Benchmark for Ca2YW2O8(AsO4) (I41/a)

Density
- calculated, r2SCAN+rVV10: 6.02 g/cm³
- calculated, r2SCAN meta-GGA: 5.94 g/cm³
- calculated, HSE06 hybrid DFT: 5.92 g/cm³
- expt.: 5.95 g/cm³ (paraniite-(Y), single crystal, calculated from X-ray cell)

Volume
- calculated, HSE06 hybrid DFT: 12.53 Å³/atom
- calculated, r2SCAN meta-GGA: 12.48 Å³/atom
- calculated, r2SCAN+rVV10: 12.32 Å³/atom
- expt.: 12.41 Å³/atom (293 K, diffraction)